Calculated properties

Compound; Symmetry; Case; Functional; Remark; Result; experiment
YMn6Sn6 (Y166); P6/mmm; -; DFT-r2SCAN; -; "elastic shear modulus 47 GPa; elastic modulus (E) 111 GPa"; -
Ti2Ni-type Hf2Co; -; -; DFT-r2SCAN; -; E_f -0.19 eV per atom; -
CaMoO4 (calcium molybdenum oxide); F-43m; -; DFT-r2SCAN; -; volume per atom 32.4 Å^3/atom; CaMoO4 (I41/a): volume = 12.99 Å³/atom (298 K, diffraction)
PtIn; C2/m; (110)-oriented surface; DFT-r2SCAN; -; surface energy per unit area 1.14 J m-2; -
MnNi7; P4/mmm; -; DFT-r2SCAN; -; volume per atom 10.9 Å^3/atom; -
CaMn16O32; P1; -; r2SCAN+U; -; computed E_gap 0.43 eV; -
Rb2V3O8; P4bm; -; r2SCAN+U; the magnetic order is undecided; "maximum local magnetic moment 0.66 μ_B; saturation magnetization 0.05 T; lowest energy among non-FM spin configurations, referenced to FM 0.0 meV per magnetic atom"; -
BaV4O9; P4/n; -; r2SCAN+U; -; volume per atom 14.7 Å^3/atom; BaV4O9 (P2/c): volume = 11.66 Å³/atom (100 K, diffraction)
Th2Cu2Pb; Cmmm; -; DFT-r2SCAN; -; E_f -0.31 eV per atom; -
CdZnTeS; R3m; -; r2SCAN+rVV10; -; net magnetic moment μ 0.00 μ_B/atom; -
CdGe2O5; P-1; -; r2SCAN+rVV10; -; volume per atom 11.1 Å^3/atom; -
Mn2B3; Cmcm; -; DFT-r2SCAN; -; incompressibility 171 GPa; -